{"formula": "KAu4In6", "sg": "P-6m2", "xc": "r2SCAN", "V/N [Å³/atom]": 23.3, "experiment": "volume = 22.70 Å³/atom (293 K, diffraction)"}
{"formula": "PbSnPBi", "sg": "R3m", "xc": "RPBE+D3", "V/N [Å³/atom]": 38.8}
{"formula": "ordered Ge0.5SiSn0.5C", "sg": "P3m1", "xc": "rev-vdW-DF2", "V/N [Å³/atom]": 15.3}
{"formula": "Sr2TiSnO6", "sg": "I4/m", "case": "+0.5% biaxial strain in the (001) plane", "xc": "PET-MAD-S 1.6 (machine-learned potential)", "V/N [Å³/atom]": 12.7}